Calculated properties

According to DFT (LDA), Bi1 Ge1 Sb1 Se4 (I-4m2) has a volume of 26 Å³/atom.
At the rigid-ion Morse (force field) level, cubic BaZrO3 (Pm-3m) (+2% uniaxial strain along [111]) shows a volume of 15 Å³/atom. Experiment gives unstrained BaZrO3 (Pm-3m) a volume of 14.73 Å³/atom (diffraction).